Calculated properties

With HSE06, we obtain for RbBiSTe in R3m a computed bandgap of 1.95 eV.
Calculations on Ti2InN in P63/mmc with PBEsol+DMFT yield a computed bandgap of 0.00 eV. As measured, it has a band gap of 0 eV (Cr2AlC type, a metal, no gap).
With vdW-DF3-opt1, we obtain for V3Se2 in #139 a computed bandgap of 0.00 eV.
With HSE06, we obtain for K3RbBr4 in #65 (lattice fixed to that of K3RbCl4) a computed bandgap of 5.82 eV.
With LDA, we obtain for CdAl2Se4 in Cccm a computed bandgap of 0.00 eV. When CdAl2Se4 (I-4) is measured, the band gap is 3.07 eV (single crystal, 85 K, transmittance and reflectance).
With GW (G0W0@HSE06), we obtain for Ba3SrO4 in #221 a computed bandgap of 3.87 eV.
Calculations on CaScTaAu2 in #119 (lattice fixed to that of CaScTaIr2) with PBEsol yield a computed bandgap of 0.00 eV.
Calculations on In3Te4 in R-3m (+1% biaxial strain in the (0001) plane, other dimensions held) with rVV10 yield a computed bandgap of 0.00 eV.
With HSE06+D3(BJ), we obtain for hexagonal HgO ((11-20) biaxial strain, ε∥ = +4.5%, ε⊥ = 0) a computed bandgap of 2.93 eV. In experiments on unstrained HgO (Pnma), the band gap is 1.9 eV (powder).
Calculations on Rb2Na2STe in P4mm (on the lattice of Cs2Na2STe) with HLE17 yield a computed bandgap of 2.73 eV.
Calculations on Mg4GeSe3S2 in #8 with LDA yield a computed bandgap of 1.03 eV.
With PBEsol, we obtain for LiNbO3-type ZnTiO3 (uniaxially strained by -4.5% along [0001], zero transverse strain) a computed bandgap of 2.91 eV. In experiments on unstrained ZnTiO3 (R-3), the band gap is 3.1 eV.
Calculations on Mg2AgAlS4 in #121 with evGW0@r2SCAN yield a computed bandgap of 4.07 eV.
With HSE06, we obtain for YInO2S in #99 a computed bandgap of 3.28 eV.
Calculations on MgCdZn2Te2Se2 in #5 with PBEsol+D3(BJ) yield a computed bandgap of 1.13 eV.
With LDA, we obtain for ZrSnO4 in #119 a computed bandgap of 3.14 eV.